Relaxed structures from a DFT study of BAs (F-43m) with Be on 6.25% of the B sites (2.3×10²¹ cm⁻³); periodic array of neutral dopants, at the undoped r2SCAN lattice

They can include metastable forms, forms that only their symmetry keeps from distorting, and reference structures, such as a clean host or a free molecule. Many lattices were held, and may come from another functional.

A doped cell (BeB15As16), relaxed in r2SCAN on the undoped crystal's lattice:
{"group": "I-43m", "cell": {"a": 9.569}, "sites": [["As", "8c", 0.129, 0.129, 0.129], ["As", "24g", 0.1238, 0.1238, 0.6253], ["B", "6b", 0, 0, 0.5], ["B", "24g", 0.0013, 0.2515, 0.2515], ["Be", "2a", 0, 0, 0]]}
